Simulation summary

1. orthorhombic BaTi$_2$N$_2$Se$_2$ (space group Immm, #71): r²SCAN average volume per atom 19 Å^3/atom
2. monoclinic Fe$_{11}$O$_{16}$ (space group P2/m, #10): r2SCAN+U average volume per atom 11 Å^3/atom
3. tetragonal strontium metavanadate (space group I4/mmm, #139): r2SCAN+rVV10 average volume per atom 13 Å^3/atom; vs experiment: SrV2O6 (Pnma): volume 12.49 Å³/atom (diffraction)
4. monoclinic La$_3$Re$_2$O$_{10}$ (space group C2/m, #12): GGA-PBE average volume per atom 14 Å^3/atom; vs experiment: volume 13.31 Å³/atom (diffraction)
5. trigonal Ba$_2$P (space group P$\bar{3}$m1, #164): r2SCAN+rVV10 average volume per atom 50 Å^3/atom
6. tetragonal LiTl$_2$AgTe$_4$ (space group I$\bar{4}$2m, #121): HSEsol average volume per atom 30 Å^3/atom
7. Mg2MnN3 (space group Cmc21): GGA-PBE average volume per atom 12 Å^3/atom
8. tetragonal KInSiS$_4$ (space group I$\bar{4}$, #82): r²SCAN average volume per atom 29 Å^3/atom
9. monoclinic K1 Mn1 O2 (space group C2/m, no. 12): r2SCAN+U+rVV10 average volume per atom 13 Å^3/atom
10. (C4H8S2)(Br2) (space group C2/m): r2SCAN+D4 average volume per atom 14 Å^3/atom
11. orthorhombic TiMnFe (space group Cmcm, #63): GGA-PBE average volume per atom 12 Å^3/atom
12. rhombohedral Mg$_5$Tl (space group R32, #155): r²SCAN average volume per atom 23 Å^3/atom